Computed values

| formula | symmetry | case | expt. | functional | remark | result |
|---|---|---|---|---|---|---|
| TiTaNi3Al3 | R3m | - | - | PET-OMat-S (machine-learned potential) | - | compression modulus 145 GPa |
| GaIn2AlO6 | R3, #146 | at the lattice parameters of ScIn2GaO6 | - | DFT-PBE | - | calculated band gap E_g 1.43 eV |
| ReWS4 | - | nanosheet | - | DFT-PBEsol | - | near-Fermi-level density of states (DOS, window half-width ≈ 0.2 eV) 0.532 states/eV per atom |
| Sc2InN3 | Immm | -2.4% uniaxial strain along [100] | - | DFT-PBE | - | orientationally averaged effective hole mass (harmonic average) 0.582 m_0; strain energy 7.542 meV atom⁻¹; axial stress under uniaxial loading (tensile positive) -8.541 GPa |
| NbW | Cmmm, #65 | - | - | DFT-PBEsol | - | near-Fermi-level density of states (DOS, window half-width ≈ 0.2 eV) 0.582 states/eV per atom; average Fermi velocity 7.987 10⁵ m/s |
| Al5Co2 | P6_3/mmc, #194 | (0001)-plane biaxial strain: +1.6% | - | WC | - | calculated band gap E_g 0.00 eV |
| NbTiSiGe | Pmmm | - | - | DFT-PBEsol | - | near-Fermi-level density of states (DOS, window half-width ≈ 0.2 eV) 0.612 states/eV per atom; average Fermi velocity 4.585 10⁵ m/s |
| Cd2Mg2SeTe3 | C2, #5 | - | - | DFT-PBEsol | - | volume per atom 32.0 A^3/atom |
| wurtzite GaAs | P6_3mc, #186 | - | GaAs (F-43m): volume 22.59 Å³/atom (diffraction) | DFT-PBEsol | - | volume per atom 22.7 A^3/atom |
| Al3ScO6 | R3, #146 | - | - | MACE-MPA-0 (machine-learned potential) | - | second-order elastic constant C44 106.0 GPa; isotropic Poisson ratio (VRH) 0.268; polycrystalline longitudinal elastic wave velocity v_l 9.528 km s⁻¹; transverse elastic wave velocity in the polycrystal 5.368 km s⁻¹; θ_D from elastic constants 841.1 K |
| NbNaO3 | R3m, #160 | - | - | DFT-r2SCAN | doubtful: the cell is unstable against strain in DFT | second-order elastic constant C11 248.8 GPa; second-order elastic constant C12 117.5 GPa; second-order elastic constant C13 96.75 GPa; second-order elastic constant C33 222.3 GPa; second-order elastic constant C44 -5.29 GPa |
| AlB5N6 | P-6m2 | at 2 GPa | - | PBE+D3(BJ) | - | unit-cell parameter a 2.643 Å; length of lattice vector c 18.52 Å; crystallographic density D_x 2.448 g/cm3; average nearest-neighbor distance ⟨d_NN⟩ 1.526 Å; minimum first-shell coordination distance d_min of B 1.526 Å; longest B bond length in the first coordination shell 1.526 Å |
| ordered Ga0.5Al0.5N | P4/mmm, #123 | - | - | PET-MAD-S 1.6+D3(BJ) (machine-learned potential) | - | volume per atom 8.7 A^3/atom |
| RbGd2CuSe4 | Cmcm | - | - | PBE+U | - | largest on-site spin moment 6.870 Bohr magnetons |
| Zn3V | Pm-3m, #221 | -4.5% biaxial strain in (001), no Poisson relaxation | - | DFT-PBEsol | - | near-Fermi-level density of states (DOS, window half-width ≈ 0.2 eV) 0.448 states/eV per atom; average Fermi velocity 3.799 10⁵ m/s |
| ordered Sn0.5Ge0.5Se | R-3m, #166 | (11-20)-plane biaxial strain: +1.5% | - | DFT-PBE | - | volume per atom 25.6 A^3/atom |